Computed values

| Crystal | Space group | Case | Method | Remark | Result | measured |
|---|---|---|---|---|---|---|
| monoclinic C6H8N2 | No. 14 | 4.5 GPa | G0W0+BSE | - | binding energy of the lowest Q = 0 exciton 1.905 eV; n_BSE(589 nm) 1.853 | - |
| Zr2IrRu3 | R-3m | on the lattice of Zr2IrCo3 | vdW-DF-C09 | - | DOS within ~0.2 eV of E_F 0.953 states/eV per atom | - |
| GeSeTe | - | sheet, -0.5% biaxial strain in its plane | SOGGA | doubtful | workfunction 4.9 eV | - |
| rhombohedral NbMoRuCo3 | No. 160 | - | MGGAC | - | calculated bandgap 0.0 eV | - |
| rhombohedral PbRhF6 | No. 166 | - | GGA-PBEsol | - | V/N 13 Å³/atom | - |
| cubic RbNaMnH6 | No. 216 | using the KNaMnH6 cell parameters | rSCAN | - | total magnetic moment per atom 0.3 Bohr magnetons per atom | - |
| TlNbOBr4 | C2 | +1.6% biaxial strain in the (010) plane, other dimensions held | rev-vdW-DF2 | doubtful: the k-points may have missed a band edge, or a crossing of bands | effective mass of electrons 0.84 m₀ | - |
| γ-zirconium monohydride | - | +1.6% equibiaxial strain in (001) | r²SCAN | without LO-TO splitting | top zone-centre optical mode 1303 cm^-1 | - |
| orthorhombic N (nitrogen) | No. 20 | 1.5 GPa | M06-SX | - | calculated bandgap 9.9 eV | N2 (Pa-3): optical gap = 8.5 eV (film, 6 K, VUV absorption) |
| trigonal Au3CoIn2 | No. 156 | - | r²SCAN | - | total magnetic moment per atom 0.3 Bohr magnetons per atom | - |
| MgZn2SSe2 | Imm2 | - | GGA-PBEsol | - | compression modulus 62 GPa | - |
| AgInSe2 | P42/m | +1% uniaxial strain along [100] | GGA-PBEsol | - | calculated smallest valence-to-conduction band gap at the same k-point 2.455 eV | unstrained AgInSe2 (chalcopyrite, I-42d): band gap = 1.24 eV (300 K) |
| O | P42/mnm | - | LDA | - | total magnetic moment per atom 1.0 Bohr magnetons per atom | - |
| tetragonal NbW7 | No. 123 | +2.4% axial strain in the [110] direction | HSE06 | - | V/N 16 Å³/atom | - |
| orthorhombic Cs4Ag2PBi | No. 38 | - | GGA-PBEsol | - | lowest zone-center optical phonon frequency (negative if imaginary) 33.56 cm^-1; photon energy at which the absorption coefficient reaches 10 μm⁻¹ 1.691 eV; reflectivity at 589 nm 38.73 %; refractive index at a wavelength of 589 nm 3.793; extinction coefficient k at 589 nm 1.338; refractive index at a wavelength of 193 nm 1.032 | - |
| rhombohedral MgLa2HfO6 | No. 146 | - | HSE06 | - | calculated smallest valence-to-conduction band gap at the same k-point 6.448 eV; median ħω of optical transitions 10.41 eV | - |
| tetragonal TaPd4 | No. 87 | - | MACE-MPA-0 (machine-learned potential) | - | V/N 16 Å³/atom | - |
| cubic LiHfCoGe | No. 216 | - | GGA-PBEsol | - | directionally averaged hole effective mass (harmonic mean) 1.177 m₀; Hill shear modulus 89.67 GPa; Young's modulus E in the Hill approximation 224.2 GPa; elastic tensor component C11 242.7 GPa; elastic tensor component C12 102.9 GPa | - |
| Mn4CoGe | Cmmm | - | GGA-PBEsol | doubtful | V/N 11 Å³/atom | - |
| tetragonal CoAu2Pd | No. 123 | - | MACE-MPA-0 (machine-learned potential) | - | Hill shear modulus 42.01 GPa; Young's modulus E in the Hill approximation 114.9 GPa; elastic tensor component C11 188.9 GPa; elastic tensor component C12 102.0 GPa; elastic tensor component C13 137.0 GPa; elastic tensor component C33 172.5 GPa | - |
| Ga5AlAs2Sb4 | C2 | - | r²SCAN | - | formation energy -0.3 eV atom⁻¹ | - |
| trigonal TiCuAgF8 | No. 156 | 8 GPa | BEEF-vdW | doubtful | DOS within ~0.4 eV of E_F 0.523 states/eV per atom; largest local spin magnetic moment μ_spin 0.285 Bohr magnetons | - |
| monoclinic BiTeSe3 | No. 11 | 0.5 GPa | GGA-PBEsol | - | calculated bandgap 0.0 eV | - |
| monoclinic TiCr3C2N2 | No. 12 | - | rMS-RPBEl | - | DOS within ~0.2 eV of E_F 0.388 states/eV per atom | - |
| BaAgGa2 | Cmcm | - | HSE12s | - | DOS within ~0.2 eV of E_F 0.429 states/eV per atom | - |
| Ir7Ni2 | P-31m | - | r2SCAN-L | - | DOS within ~0.2 eV of E_F 1.252 states/eV per atom | - |
| orthorhombic ScTlTe3 | No. 36 | - | r2SCAN+rVV10 | doubtful: it includes the strain energy of another functional's geometry | formation energy -0.7 eV atom⁻¹ | - |
| tetragonal LaHgGa2Al4 | No. 123 | - | MACE-MPA-0 (machine-learned potential) | doubtful: it relaxed to a cell whose proportions differ from the given one's by over 8% | V/N 20 Å³/atom | - |
| tetragonal Pb2NaCuS2F2 | No. 115 | - | HSE06 | - | calculated smallest valence-to-conduction band gap at the same k-point 2.249 eV; directionally averaged hole effective mass (harmonic mean) 1.014 m₀ | - |
| WRu3 | Pm-3m | - | MACE-MPA-0 (machine-learned potential) | - | V/N 15 Å³/atom | - |
| orthorhombic HfCoNiSi2 | No. 66 | +2.4% equibiaxial strain in (001) | r²SCAN | - | DOS within ~0.2 eV of E_F 0.568 states/eV per atom; average in-plane normal stress (+ tensile, − compressive) 9.005 GPa | - |
| orthorhombic BiNbO4 (bismuth niobate) | No. 63 | - | PET-MAD-S 1.6 (machine-learned potential) | - | V/N 18 Å³/atom | BiNbO4 (P-1): volume = 13.55 Å³/atom (diffraction) |